First-principles data

| Crystal | Space group | Case | Functional | Volume [Å³ per atom] | measured |
|---|---|---|---|---|---|
| beta-copper(I) bromide | - | - | PBEsol | 21.7 | volume 23.77 Å³/atom (diffraction) |
| Ga2 In2 S1 Se3 | #156 | at 2 GPa | r2SCAN+D3(BJ) | 24.7 | - |
| TaNb | Cmmm | - | WC | 17.7 | - |
| Ta3WN4 | Imm2 | +1% biaxial strain in the (010) plane | r2SCAN | 10.8 | - |